DFT results

Task: estimate the r2SCAN meta-GGA result for Ir2CuAgAl4 (space group C222, No. 21).
Answer: density 9.895 g/cm³, nearest-neighbor distance averaged over all atoms 2.585 Å, lattice parameter a 5.151 Å, b-axis lattice constant 8.198 Å, lattice parameter c 5.276 Å and mean Ag-site bond distance (CN = 8) 2.602 Å

Task: estimate the r2SCAN+D3(BJ) result for N2Se3O (space group Cc, No. 9).
Answer: density 3.953 g/cm³, nearest-neighbor distance averaged over all atoms 1.718 Å, lattice parameter a 8.069 Å, b-axis lattice constant 9.480 Å, lattice parameter c 7.026 Å and interaxial angle β in the conventional cell 118.5 °

Task: estimate the r2SCAN meta-GGA result for Ir5Cu (space group P4/mmm).
Answer: density 20.51 g/cm³, nearest-neighbor distance averaged over all atoms 2.669 Å, lattice parameter a 2.715 Å, lattice parameter c 11.25 Å and mean Cu-site bond distance (CN = 12) 2.673 Å

Q: What does r2SCAN meta-GGA give for CoPd2Al3 (space group P-3m1)?
A: The density is 7.340 g/cm³, the nearest-neighbor distance averaged over all atoms is 2.530 Å, the lattice parameter a is 4.214 Å, the lattice parameter c is 5.189 Å, the average distance between Pd and its 8 nearest neighbours is 2.593 Å and the average distance between Co and its 8 nearest neighbours is 2.570 Å.

Q: What does r2SCAN meta-GGA give for Rb2SnMg2Te4 (space group C2/m, No. 12)?
A: The density is 4.275 g/cm³, the nearest-neighbor distance averaged over all atoms is 3.028 Å, the lattice parameter a is 17.21 Å, the b-axis lattice constant is 4.633 Å, the lattice parameter c is 8.751 Å and the interaxial angle β in the conventional cell is 109.1 °.

Q: What does r2SCAN meta-GGA give for Pd3Sn (space group Pmmn, No. 59)?
A: The density is 11.36 g/cm³, the nearest-neighbor distance averaged over all atoms is 2.788 Å, the lattice parameter a is 4.626 Å, the b-axis lattice constant is 5.757 Å, the lattice parameter c is 4.807 Å and the mean Pd-site bond distance (CN = 12) is 2.832 Å.

Q: What does r2SCAN meta-GGA give for Ba3SSe2 (space group Immm, No. 71)?
A: The density is 4.697 g/cm³, the nearest-neighbor distance averaged over all atoms is 3.261 Å, the lattice parameter a is 4.643 Å, the b-axis lattice constant is 6.577 Å, the lattice parameter c is 13.94 Å and the mean Ba-site bond distance (CN = 6) is 3.286 Å.

In the lab, Li2SiS3 (equilibrium orthorhombic, Cmc21) shows a density of 1.97 g/cm³ (calculated from lattice parameters).
Task: estimate the HSE06 hybrid DFT result for Li2SiS3 (space group Cc, No. 9).
Answer: density 1.965 g/cm³, nearest-neighbor distance averaged over all atoms 2.199 Å, lattice parameter a 6.496 Å, lattice parameter c 6.227 Å, interaxial angle β in the conventional cell 103.7 ° and average distance between S and its 4 nearest neighbours 2.347 Å

Task: estimate the r2SCAN meta-GGA result for LaMo2Si2C (space group P4/mmm, No. 123).
Answer: density 6.734 g/cm³, nearest-neighbor distance averaged over all atoms 2.336 Å, lattice parameter a 4.239 Å, lattice parameter c 5.477 Å and mean Mo-site bond distance (CN = 2) 2.119 Å

Task: estimate the r2SCAN meta-GGA result for Zr5NbC2N4 (space group P-6m2, No. 187).
Answer: density 7.178 g/cm³, nearest-neighbor distance averaged over all atoms 2.271 Å, lattice parameter a 3.182 Å, lattice parameter c 16.59 Å and mean Nb-site bond distance (CN = 6) 2.245 Å

Task: estimate the r2SCAN meta-GGA result for SiSn (space group I2_12_12_1, No. 24).
Answer: density 4.540 g/cm³, nearest-neighbor distance averaged over all atoms 2.505 Å, lattice parameter a 5.982 Å, b-axis lattice constant 5.992 Å, lattice parameter c 11.98 Å and mean Sn-site bond distance (CN = 2) 2.612 Å

Task: estimate the r2SCAN meta-GGA result for YPd2Ga (space group Fm-3m, No. 225).
Answer: density 8.662 g/cm³, nearest-neighbor distance averaged over all atoms 2.849 Å, lattice parameter a 6.580 Å and mean Ga-site bond distance (CN = 8) 2.849 Å

In the lab, MgO (phase not stated) shows a density of 3.5995 g/cm³ (77.4 K).
Task: estimate the r2SCAN meta-GGA result for magnesium oxide (space group R3m, No. 160).
Answer: density 2.828 g/cm³, nearest-neighbor distance averaged over all atoms 1.973 Å, lattice parameter a 3.266 Å, lattice parameter c 38.44 Å and mean Mg-site bond distance (CN = 4) 1.975 Å

Q: What does r2SCAN meta-GGA give for La4Zn4As3P (space group Imm2, No. 44)?
A: The density is 6.709 g/cm³, the nearest-neighbor distance averaged over all atoms is 2.668 Å, the lattice parameter a is 4.180 Å, the b-axis lattice constant is 17.57 Å, the lattice parameter c is 7.234 Å and the average distance between As and its 3 nearest neighbours is 2.426 Å.

Q: What does r2SCAN meta-GGA give for Pb2Si3Ge3 (space group Cm)?
A: The density is 5.803 g/cm³, the nearest-neighbor distance averaged over all atoms is 2.475 Å, the lattice parameter a is 13.83 Å, the b-axis lattice constant is 4.159 Å, the lattice parameter c is 7.227 Å and the interaxial angle β in the conventional cell is 99.39 °.

Q: What does HSE06 hybrid DFT give for K2Cd2OSe2 (space group C2/m)?
A: The density is 4.374 g/cm³, the nearest-neighbor distance averaged over all atoms is 2.489 Å, the lattice parameter a is 13.16 Å, the b-axis lattice constant is 4.237 Å, the lattice parameter c is 7.612 Å and the interaxial angle β in the conventional cell is 121.4 °.

Task: estimate the DFT (PBEsol) result for Ge5S2Se2Te (space group R3m, No. 160).
Answer: density 5.469 g/cm³, nearest-neighbor distance averaged over all atoms 2.656 Å, lattice parameter a 3.911 Å, lattice parameter c 49.00 Å and mean Ge-site bond distance (CN = 6) 2.796 Å

Task: estimate the DFT (PBEsol) result for Zn2CoSn (space group P6_3/mmc, No. 194).
Answer: density 8.344 g/cm³, nearest-neighbor distance averaged over all atoms 2.464 Å, lattice parameter a 4.225 Å, lattice parameter c 7.939 Å and mean Zn-site bond distance (CN = 11) 2.772 Å

Q: What does r2SCAN meta-GGA give for CuAu3Ag8 (space group C2/m, No. 12)?
A: The density is 12.44 g/cm³, the nearest-neighbor distance averaged over all atoms is 2.815 Å, the lattice parameter a is 9.516 Å, the b-axis lattice constant is 8.567 Å, the lattice parameter c is 5.031 Å and the interaxial angle β in the conventional cell is 98.91 °.

In the lab, MoS2 (hexagonal, molybdenite, P63/mmc) shows a density of 5.06 g/cm³ (288 K).
Q: What does rVV10 give for molybdenum disulphide (space group R-3m, No. 166)?
A: The density is 4.821 g/cm³, the nearest-neighbor distance averaged over all atoms is 2.453 Å, the lattice parameter a is 3.227 Å, the lattice parameter c is 18.34 Å and the mean Mo-site bond distance (CN = 6) is 2.453 Å.

Q: What does r2SCAN meta-GGA give for InZnGaAl2 (space group I4mm, No. 107)?
A: The density is 5.301 g/cm³, the nearest-neighbor distance averaged over all atoms is 2.631 Å, the lattice parameter a is 4.099 Å, the lattice parameter c is 11.33 Å and the mean In-site bond distance (CN = 16) is 3.321 Å.

Q: What does rVV10 give for VZrS3Te (space group P3m1)?
A: The density is 4.429 g/cm³, the nearest-neighbor distance averaged over all atoms is 2.546 Å, the lattice parameter a is 3.622 Å, the lattice parameter c is 12.08 Å and the mean V-site bond distance (CN = 3) is 2.374 Å.

In the lab, NaCoO2 (R-3m) shows a = 2.886, c = 15.587 Å (O3-type layered, 300 K, hexagonal setting, synchrotron powder XRD).
Q: What does r2SCAN meta-GGA give for O3-NaCoO2 (space group R-3m)?
A: The density is 5.098 g/cm³, the nearest-neighbor distance averaged over all atoms is 2.026 Å, the lattice parameter a is 2.882 Å, the lattice parameter c is 15.48 Å and the average distance between Na and its 6 nearest neighbours is 2.306 Å.

Q: What does r2SCAN meta-GGA give for LiHfPtIn (space group F-43m, No. 216)?
A: The density is 12.19 g/cm³, the nearest-neighbor distance averaged over all atoms is 2.798 Å, the lattice parameter a is 6.462 Å and the mean In-site bond distance (CN = 8) is 2.798 Å.